Calculated properties

| Crystal | Space group | Case | Functional | Remark | Result | observed |
|---|---|---|---|---|---|---|
| Cu$_{2}$ZnSiS$_{2}$Se$_{2}$ | Fmm2, orthorhombic | P = 6 GPa | rev-vdW-DF2 | - | calculated band gap 0.99 eV | - |
| BeZn$_{2}$PbTe$_{4}$ | P-42m, tetragonal | - | DFT (LDA) | - | calculated band gap 0.00 eV | - |
| CuPtAl$_{2}$ | Cmmm, orthorhombic | - | N12 | - | cell volume per atom 13.6 Å³ per atom | - |
| Al2AsSb | Pmm2 | - | M06-SX | - | calculated band gap 1.18 eV | - |
| Sc$_{2}$Se$_{3}$ | Immm, orthorhombic | under uniaxial strain of -0.5% in the [010] direction | hybrid DFT (HSE06) | - | calculated band gap 1.48 eV | unstrained Sc2Se3 (Fddd): band gap = 2.13 eV |
| MoS$_{2}$ | R-3m, rhombohedral | - | r²SCAN+rVV10 | - | cell volume per atom 17.9 Å³ per atom | MoS2 (R3m): volume = 17.68 Å³/atom (diffraction) |
| YOBr | P4/nmm, tetragonal | - | AM05 | - | calculated band gap 4.50 eV | - |
| MgZn$_{3}$Te$_{4}$ | P-43m, cubic | (110) in-plane biaxial strain of +3%, no out-of-plane cell relaxation | evGW0@r²SCAN | - | calculated direct gap E$_{g}$,dir 2.294 eV | unstrained MgZn3Te4 (alloy, F-43m): band gap = 2.4 eV (UV-vis-NIR transmittance) |
| TiCuPt | P6$_{3}$/mmc, hexagonal | - | DFT-PBEsol | without LO-TO splitting | highest Γ-point phonon frequency 271 cm^-1 | - |
| NbFe4Au | F-43m | on the lattice of ZrFe4Au | DFT (r2SCAN) | without LO-TO splitting | highest Γ-point phonon frequency 376 cm^-1 | - |
| In$_{2}$AlGaO$_{6}$ | Cm, monoclinic | - | r²SCAN+D3(BJ) | - | mean interatomic distance between aluminum and its 4 nearest neighbouring atoms 1.794 Å; mean interatomic distance between gallium and its 4 nearest neighbouring atoms 1.861 Å | - |
| BaZnCO$_{3}$F$_{2}$ | P6$_{3}$/m, hexagonal | - | hybrid DFT (HSE06) | - | calculated direct gap E$_{g}$,dir 7.202 eV | - |